Formula & Space group & Case & Method & Remark & Result & measured \\
\hline
SnGa4S7 & Pc & +2% biaxial strain in the (001) plane & r²SCAN & - & average electron effective mass 0.36 m_0 & - \\
Cs$_2$SnCl$_2$At$_2$ & I4/mmm, #139 & - & HSE06 & - & unit-cell parameter a 5.671 Å; c-axis length 19.64 Å; volumetric mass density 4.603 g/cc; mean nearest-neighbour (NN) spacing 3.224 Å; shortest bond length from Cs to its first coordination sphere 3.781 Å; distance from Cs to its farthest first-shell neighbor 4.079 Å & - \\
Cd2Pb4Se3S3 & P1 & - & r²SCAN & - & formation energy from the elements -0.66 eV per atom & - \\
HfPd2In & P4/mmm & -0.8% biaxial strain in the (001) plane & r²SCAN & - & lattice strain Δd/d$_0$ of the (001) planes 0.976 % & - \\
Co$_3$GaC & Pm$\bar{3}$m, #221 & - & r2SCAN+rVV10 & doubtful: the average over energy may be far from the value at the Fermi level itself, and can even change the other way & electronic density of states near the Fermi level (within about 0.2 eV) 0.539 states/eV per atom & - \\
NS$_2$ & P$\bar{1}$, #2 & P = 4.5 GPa & HSE06+D3 & - & calculated lowest direct bandgap 2.106 eV; Voigt–Reuss–Hill shear modulus 26.14 GPa; VRH Young's modulus 66.98 GPa; ν$_{VRH}$ 0.281 & - \\
C$_{22}$H$_{14}$N$_2$ & P2$_1$/c, #14 & - & rVV10 & without LO-TO splitting & highest Γ-point phonon frequency 3434 1/cm & - \\
Sc$_7$Ge$_2$Te$_2$ & Imm2, #44 & under uniaxial strain of +1.5% in the [001] direction & r²SCAN & - & unit-cell parameter a 3.998 Å; length of lattice vector b 13.80 Å; c-axis length 9.016 Å; volumetric mass density 4.773 g/cc; mean nearest-neighbour (NN) spacing 2.808 Å; shortest bond length from Te to its first coordination sphere 2.861 Å & - \\
C$_4$H$_{12}$P$_{10}$S$_8$ & P$\bar{1}$, #2 & P = 2 GPa & HSE06+D3 & - & calculated bandgap 1.08 eV & - \\
C$_2$H$_6$S$_2$ & P2$_1$2$_1$2$_1$, #19 & [100], [010] shear strain component = +4.5% & rVV10 & doubtful: the result may have an error that comes from the set-up or the analysis & average electron effective mass 1.51 m_0 & - \\
MgAlInHfO$_6$ & R3, #146 & - & HSE06 & - & formation energy from the elements -2.84 eV per atom & - \\
Hf$_4$GaSe$_8$ & F$\bar{4}$3m, #216 & - & SevenNet-0 (machine-learned potential) & - & lowest ω$_{opt}$(Γ) (< 0 if imaginary) 34.57 1/cm & - \\
Nb$_2$Ti$_3$Mo$_4$ & P$\bar{3}$m1, #164 & - & PBEsol & - & lowest ω$_{opt}$(Γ) (< 0 if imaginary) 110.0 1/cm & - \\
Ti$_4$Fe$_5$Ga & P4/mmm, #123 & - & r²SCAN & - & cell volume per atom 12.5 A^3/atom & - \\
Cu$_2$CdSiS$_4$ & I$\bar{4}$2m, #121 & - & PET-OMAD-S (machine-learned potential) & - & formation energy from the elements -0.55 eV per atom & - \\
W$_2$MoGa$_2$ & P4/mbm, #127 & with the lattice vectors of Ta$_2$MoGa$_2$ & PBEsol & - & electronic density of states near the Fermi level (within about 0.2 eV) 0.721 states/eV per atom & - \\
LiZrPdIn & P$\bar{4}$3m, #215 & - & r²SCAN & - & volumetric mass density 7.530 g/cc; mean nearest-neighbour (NN) spacing 2.764 Å; unit-cell parameter a 6.556 Å; ⟨d⟩ from the In site to its 8 NNs 2.840 Å & - \\
Ni4AgSe8 & F-43m & - & PET-OMat-S (machine-learned potential) & - & lowest ω$_{opt}$(Γ) (< 0 if imaginary) 79.11 1/cm & - \\
Ti$_2$MoAl$_3$ & Cmmm, #65 & - & PBEsol & - & cell volume per atom 15.4 A^3/atom & - \\
ZnO & P3m1 & +3.6% biaxial strain in the (0001) plane & BLYP & - & calculated bandgap 0.80 eV & unstrained ZnO (P63mc): band gap = 3.2 eV (300 K) \\
Ta5Cr2 & R-3m & +1.5% biaxial strain in the (0001) plane & PET-OMAD-S (machine-learned potential) & - & E$_{strain}$ 5.321 meV per atom; average in-plane stress (σ$_{xx}$ + σ$_{yy}$)/2 (tensile > 0) 3.653 GPa & - \\
Ti$_2$SiGeO$_8$ & I$\bar{4}$m2, #119 & - & HSE06 & - & average electron effective mass 3.03 m_0 & - \\
Hf$_4$MoGa & P4/mcc, #124 & - & r²SCAN & - & cell volume per atom 19.9 A^3/atom & - \\
C$_{28}$H$_{16}$N$_2$ & C2/c, #15 & P = 6 GPa & r2SCAN+D4 & - & cell volume per atom 8.0 A^3/atom & C28H16N2 (C2/c) at ambient pressure: volume = 10.38 Å³/atom (190 K, diffraction) \\
MgIr$_8$ & I4/mmm, #139 & - & MACE-MPA-0 (machine-learned potential) & - & formation energy from the elements -0.05 eV per atom & - \\
C$_2$H$_6$Zn & P2$_1$/c, #14 & P = 1 GPa & DD-r2SCANH & - & calculated bandgap 7.03 eV & - \\
Sr$_2$PtGe & R3m, #160 & - & LDA & - & cell volume per atom 31.0 A^3/atom & - \\
VRu$_7$ & P$\bar{6}$m2, #187 & - & PBEsol & - & electronic density of states near the Fermi level (within about 0.2 eV) 0.995 states/eV per atom; Voigt–Reuss–Hill shear modulus 191.9 GPa; VRH Young's modulus 482.0 GPa; c$_{11}$ 576.9 GPa; c$_{12}$ 205.8 GPa; c$_{13}$ 189.2 GPa & - \\
Rh$_{21}$PdPt$_2$ & Immm, #71 & - & r²SCAN & - & formation energy from the elements 0.01 eV per atom & - \\
Ti$_3$SSe$_2$Te$_3$ & P3m1, #156 & - & PET-OMat-S (machine-learned potential) & doubtful: it includes the strain energy of another functional's geometry & formation energy from the elements -0.93 eV per atom & - \\
Mo$_2$FeGaN & P4/mmm, #123 & with the lattice vectors of Cr$_2$FeGaN & PBEsol+DMFT & doubtful: a control may not isolate what it is meant to, or may not be quite as described & largest persistent d-electron local moment in the paramagnet 1.309 μB; instantaneous d-shell moment (maximum over sites) 2.034 μB & - \\
carbon dioxide (CO$_2$) & C2/c, #15 & - & rVV10 & - & cell volume per atom 15.2 A^3/atom & CO2 (Pa-3): volume = 14.82 Å³/atom (150 K, diffraction) \\